Simulation summary

crystal  space group  system  method  remark  result  lab value
SrSc2NbO6  R32, no. 155  at 1.5 gigapascals  r2SCAN+SOC  -  computed band gap 0.00 eV  -
2H-WS2  -  +1.5% (0001) biaxial strain  optB88-vdW  -  volume 18.8 Å³ per atom  unstrained WS2 (P63/mmc): volume = 17.68 Å³/atom (diffraction)
Ba2PbP2  Cmc21  -  PET-OMat-S (machine-learned potential)  without LO-TO splitting  highest zone-center phonon 249 cm⁻¹  -
ordered W0.5Mo0.5Se2  P-6m2, no. 187  (0001) plane strained biaxially by +1.6%, remaining dimensions unchanged  PBEsol0  -  computed band gap 1.96 eV  W0.5Mo0.5Se2 (monolayer, P63/mmc): optical gap = 1.57 eV (monolayer, 300 K, photoluminescence)
Sr7CaZr8O24  Pm-3m  -  DFT (PBE)  -  electron effective mass 0.51 electron masses  -
LaBiFe2O6  R32, no. 155  -0.8% (0001) biaxial strain  DFT (PBEsol)  -  magnetic moment 0.59 μB per atom  -
double perovskite Sr2InTaO6  -  -  r2SCAN meta-GGA  -  energy relative to the C2/m structure -4.15 meV/atom  -
CoNi2Cu  I-4m2  -  MS2  -  density of states within about 0.2 eV of the Fermi level 0.736 states/eV per atom; mean Fermi velocity 3.332 10⁵ m/s; spin polarisation near the Fermi level -54.83 %; largest spin moment on one atom 1.910 μB  -
L12 Ag3In  -  -  DFT (PBEsol)  -  mean Fermi velocity 12.21 10⁵ m/s; Drude plasma energy (mean over directions) 8.438 eV; resistivity times mean free path, ρλ (mean over directions) 9.072 10⁻¹⁶ Ω m²  -
NiGa2O4  R3m, no. 160  -  DFT (PBEsol)  -  computed band gap 0.00 eV  NiGa2O4 (alloy, Fd-3m): band gap = 3.8 eV (film, spectroscopic ellipsometry)
cubic BaSnO3  -  -  PET-OMat-S (machine-learned potential)  -  volume 14.7 Å³ per atom  volume = 13.87 Å³/atom (diffraction)
ordered W0.5Mo0.5S2  P-3m1, no. 164  at the lattice parameters of WMoSe4  HSE06@PBE  -  computed band gap 0.96 eV  unstrained W0.5Mo0.5S2 (alloy, P63/mmc): band gap = 1.4 eV (photoluminescence at ambient conditions)
LiCl  P63mc  +1.6% uniaxial strain along [0001]  PBE0  -  computed smallest direct gap 8.056 eV  unstrained LiCl (Fm-3m): band gap = 9.4 eV
AgCu2Sn  R3m, no. 160  -  DFT (PBEsol)  -  volume 15.5 Å³ per atom  -
BP  -  sheet  DFT (PBE)  -  formation energy -0.05 eV per atom  -
FeCo2  P-3m1, no. 164  -  DFT (PBE)  -  density of states within about 0.2 eV of the Fermi level 0.961 states/eV per atom; mean Fermi velocity 3.170 10⁵ m/s; spin polarisation near the Fermi level -66.55 %; largest spin moment on one atom 2.539 μB  -
ordered W0.25Mo0.75S2  Pmm2, no. 25  +2% (010) biaxial strain  HSE06@PBE  -  computed smallest direct gap 1.945 eV  -
NaAuBr2  R-3m  at 1 GPa  WC  -  volume 24.0 Å³ per atom  -
In2Ga5As7  Cm, no. 8  Cm-ordered, unlike-pair fraction 38%  DFT (PBE)  -  density 5.136 g/cm³; mean distance to the nearest neighbour 2.519 Å; lattice constant a 13.80 Å; lattice constant b 4.157 Å; lattice constant c 12.50 Å; β of the conventional cell 95.82 °  -
Sn2Ge3SiN8  Pm  +2% biaxial strain in the (001) plane  DFT (PBE)  -  energy relative to the unstrained cell 8.089 meV/atom; mean in-plane stress, positive in tension 4.786 GPa  -
TaGeSi  P3_212, no. 153  -1% (11-20) biaxial strain  MACE-MPA-0 (machine-learned potential)  -  volume 15.0 Å³ per atom  -
YSc2InN4  Pmm2  +2.4% biaxial strain in the (001) plane, other dimensions held  DFT (PBEsol)  -  energy relative to the unstrained cell 19.34 meV/atom; mean in-plane stress, positive in tension 9.891 GPa  -
ordered Mo0.5W0.5N  P-3m1, no. 164  -  DFT (PBE)  -  density 12.61 g/cm³; mean distance to the nearest neighbour 2.176 Å; lattice constant a 2.856 Å; lattice constant c 22.95 Å  -
Pb2TiSnO6  R3m  -  MACE-MPA-0 (machine-learned potential)  without LO-TO splitting  highest zone-center phonon 720 cm⁻¹  -
ordered Nb0.5Ta0.5C  P4/mmm, no. 123  -  r2SCAN+rVV10  -  volume 11.1 Å³ per atom  -
MoSTe  P3m1, no. 156  +2.4% (0001) biaxial strain  PBE+D3(BJ)  -  density of states within about 0.4 eV of the Fermi level 0.115 states/eV per atom; energy relative to the unstrained cell 14.20 meV/atom; mean in-plane stress, positive in tension 4.629 GPa  -
SnSi2GeO8  C2  -  DFT (PBEsol)  -  lowest optical phonon at the zone centre (negative if imaginary) 65.09 cm⁻¹  -
Ta4WTiC6  C2/m, no. 12  -  DFT-LDA  -  density of states within about 0.4 eV of the Fermi level 0.334 states/eV per atom  -
CrMoN2  P-3m1  -1.2% biaxial strain in the (0001) plane  r2SCAN meta-GGA  doubtful  density of states within about 0.2 eV of the Fermi level 0.637 states/eV per atom; mean Fermi velocity 4.632 10⁵ m/s  -
Mn3Co3Ga2  P-4m2  -  PET-OMat-S (machine-learned potential)  -  formation energy -0.10 eV per atom  -
InGa5PAs5  Cm, no. 8  -  MACE-MPA-0+D3(BJ) (machine-learned potential)  without LO-TO splitting  highest zone-center phonon 342 cm⁻¹  -
TaNbWC3  P3m1  -0.75% uniaxial strain along [0001]  r2SCAN meta-GGA  -  mean transverse strain 0.227 %  -